Computed values

tetragonal CaNaP (space group P4/nmm) | r2SCAN+rVV10 | density ρ: 2.30 g/cm³ | decomposition energy (negative if stable): 25 meV per atom | crystal binding energy relative to isolated atoms: 3.26 eV per atom
LaZn2In2 (space group I4/mmm) | r²SCAN | magnetic moment: 0.00 Bohr magnetons per atom
SmTh2SnC (space group P4/mmm) | r²SCAN (remark: 4f moments left out) | magnetic moment: 0.00 Bohr magnetons per atom
ScHfN2 (space group R-3m) | PBEsol | density ρ: 9.28 g/cm³ | Fermi-level density of states: 0.22 per eV per atom
tetragonal Nb<sub>3</sub>BaO<sub>7</sub> (space group I-4m2) | r²SCAN | transparency bandwidth above the lowest plasmon energy: 1.63 eV | width of the energy window where the principal components of Re ε differ in sign: 1.28 eV | CIELAB chroma C*<sub>ab</sub>: 68 | color coordinate L*: 71 | a* (CIE 1976 L*a*b*): 14 | CIELAB b*: 67
tetragonal AlLi<sub>2</sub>BS<sub>4</sub> (space group I-4) | r²SCAN | mean atomic volume: 17.4 Å³ per atom
rhombohedral Bi<sub>2</sub>Sb<sub>2</sub>Te<sub>3</sub> (space group R-3m), temperature: 300, doping: 20 | r²SCAN | electron conductivity effective mass m*<sub>c</sub> (n = 10²⁰ cm⁻³, T = 300 K): 0.14 m_e | N<sub>v</sub>*K* for electrons (n = 10²⁰ cm⁻³, T = 300 K): 19.5 | maximum n-type power factor along the best axis at 300 K (τ = 10 fs): 34.9 μW/(cm K²) | transport effective mass of holes for p = 10²⁰ cm⁻³ at 300 K: 0.16 m_e | p-type Fermi surface complexity factor N<sub>v</sub>*K* at 10²⁰ cm⁻³ and 300 K: 7.7 | doping-optimized p-type power factor along the most favorable axis at 300 K for a 10 fs scattering time: 12.7 μW/(cm K²)
tetragonal CuSrN (space group P4<sub>2</sub>/mmc), temperature: 300, doping: 20 | r2SCAN with spin-orbit coupling | electron conductivity effective mass m*<sub>c</sub> (n = 10²⁰ cm⁻³, T = 300 K): 0.31 m_e | transport effective mass of holes for p = 10²⁰ cm⁻³ at 300 K: 0.85 m_e | maximum p-type power factor at 300 K (τ = 10 fs): 27.5 μW/(cm K²) | doping-optimized p-type power factor along the most favorable axis at 300 K for a 10 fs scattering time: 39.7 μW/(cm K²)
orthorhombic ZnCd<sub>2</sub>Te<sub>3</sub> (space group Imm2) | r2SCAN+rVV10 | density ρ: 5.77 g/cm³ | decomposition energy (negative if stable): 6 meV per atom | crystal binding energy relative to isolated atoms: 2.49 eV per atom
beta-As2Te3 (space group R-3m) | r2SCAN+D4 | density ρ: 6.20 g/cm³; vs measured: As2Te3 (monoclinic, C2/m): density = 6.25 g/cm³
monoclinic NbLaBa<sub>2</sub>O<sub>6</sub> (space group C2/m) | r²SCAN | density ρ: 6.18 g/cm³ | crystal binding energy relative to isolated atoms: 6.44 eV per atom
YTh2C (space group P-3m1) | r²SCAN | mean atomic volume: 27.5 Å³ per atom
trigonal Hg<sub>2</sub>Ba<sub>3</sub>O<sub>5</sub> (space group P-3m1) | r2SCAN+rVV10 | heat of formation: -2.00 eV per atom
La2GeSiTe (space group R3m) | PBEsol | phonon contribution to the resistivity at T = 300 K along the best-conducting axis: 33.14 μΩ·cm | electrical resistivity anisotropy ratio (max/min): 8.28 | phonon-limited electrical resistivity at 77 K from the Ziman formula: 7.67 μΩ·cm | relative temperature coefficient of the electron-phonon resistivity, d(ln ρ)/dT, at 300 K: 0.36 % per K | Drude relaxation time at 300 K: 7.2 fs | Drude plasma frequency ω<sub>p</sub> from PBEsol: 3.81 eV
Sr3Co4Ge4 (space group I-43m) | r²SCAN | largest atom-resolved magnetic moment: 1.34 Bohr magnetons | saturation magnetic polarisation J<sub>s</sub>: 0.00 T | spin polarization ratio at the Fermi energy (absolute value): 0.0 % | FM stabilisation energy against the most favourable competing order: -53.5 meV per magnetic atom
low-temperature Pb<sub>3</sub>O<sub>4</sub> | r2SCAN+rVV10 | heat of formation: -1.20 eV per atom; vs measured: Pb3O4 (P42/mbc): formation enthalpy = -718.6 kJ/mol, or -1.064 eV/atom (298 K, Kubaschewski thermochemical tables)